Computed values

Task: estimate the vdW-DF-cx result for SnSSe (P2/m).
Answer: shear modulus (Hill average) 22.82 GPa and Young's modulus (Hill average) 57.33 GPa

Q: What does MACE-MPA-0 (machine-learned potential) give for GaIn4AsSb4 (Cm, No. 8)?
A: The shear modulus (Hill average) is 19.14 GPa, the Young's modulus (Hill average) is 50.04 GPa, the Poisson's ratio (Hill average) is 0.307, the Vickers hardness (empirical estimate) is 2.891 GPa, the longitudinal speed of sound in a polycrystal is 3.561 km/s and the transverse speed of sound in a polycrystal is 1.879 km/s.

Q: What does MACE-MPA-0 (machine-learned potential) give for spinel Co2FeS4?
A: The shear modulus (Hill average) is 64.19 GPa, the Young's modulus (Hill average) is 168.8 GPa, the elastic constant C11 is 258.3 GPa, the elastic constant C12 is 98.78 GPa, the elastic constant C44 is 55.49 GPa and the Poisson's ratio (Hill average) is 0.315.

Task: estimate the PBE+D3(BJ) result for SnRbCsBr6 (F-43m, No. 216).
Answer: shear modulus (Hill average) 6.82 GPa, Young's modulus (Hill average) 17.43 GPa, elastic constant C11 18.94 GPa, elastic constant C12 10.16 GPa and elastic constant C44 9.16 GPa

Q: What does PBEsol give for monoclinic NiP2 (C2/c) (remark: doubtful)?
A: The shear modulus (Hill average) is 72.48 GPa, the Young's modulus (Hill average) is 184.3 GPa, the Poisson's ratio (Hill average) is 0.272, the longitudinal speed of sound in a polycrystal is 7.009 km/s, the transverse speed of sound in a polycrystal is 3.925 km/s and the elastic Debye temperature is 537.2 K.

Q: What does MACE-MPA-0 (machine-learned potential) give for CdCaAsBr (P-6m2, No. 187)?
A: The shear modulus (Hill average) is 7.97 GPa, the Young's modulus (Hill average) is 22.38 GPa, the elastic constant C11 is 55.26 GPa, the elastic constant C12 is 50.41 GPa, the elastic constant C13 is 13.55 GPa and the elastic constant C33 is 86.92 GPa.

Q: What does PBE+D3(BJ) give for Al2SeS (P-6m2, No. 187) (using the Ga2SeS cell parameters)?
A: The shear modulus (Hill average) is 21.42 GPa, the Young's modulus (Hill average) is 53.45 GPa, the elastic constant C11 is 96.33 GPa, the elastic constant C12 is 25.31 GPa and the elastic constant C13 is 13.01 GPa.

Q: What does PET-MAD-S 1.6 (machine-learned potential) give for InSnCuAu (P3m1, No. 156)?
A: The shear modulus (Hill average) is 18.34 GPa, the Young's modulus (Hill average) is 51.12 GPa, the elastic constant C11 is 93.94 GPa, the elastic constant C12 is 79.69 GPa, the elastic constant C13 is 59.36 GPa and the elastic constant C33 is 142.5 GPa.

Task: estimate the PBE result for rock salt CrN (Fm-3m, No. 225) (remark: not the ground state; doubtful).
Answer: shear modulus (Hill average) 100.9 GPa, Young's modulus (Hill average) 258.9 GPa, elastic constant C11 368.5 GPa, elastic constant C12 113.4 GPa, elastic constant C44 86.24 GPa and Poisson's ratio (Hill average) 0.283
In the lab, it shows a Young's modulus of 400 GPa (B1-NaCl). In the lab, CrN (Fm-3m) shows a C11 of 540 GPa (film, X-ray diffraction strain analysis of a polycrystalline coating) and a Poisson's ratio of 0.22 (film).

Task: estimate the PET-OMat-S (machine-learned potential) result for InScN2 (P4/mmm, No. 123).
Answer: shear modulus (Hill average) 111.2 GPa, Young's modulus (Hill average) 275.9 GPa, elastic constant C11 356.8 GPa, elastic constant C12 66.42 GPa, elastic constant C13 119.5 GPa and elastic constant C33 271.6 GPa

Task: estimate the PBE result for CaAl2Si2-type Cd2BaAs2.
Answer: shear modulus (Hill average) 26.06 GPa, Young's modulus (Hill average) 65.45 GPa, elastic constant C11 85.53 GPa, elastic constant C12 25.71 GPa, elastic constant C13 25.60 GPa and elastic constant C33 77.23 GPa

Task: estimate the PET-OMat-S (machine-learned potential) result for Ni3Co3FeMn (Pmm2, No. 25).
Answer: shear modulus (Hill average) 79.77 GPa and Young's modulus (Hill average) 207.1 GPa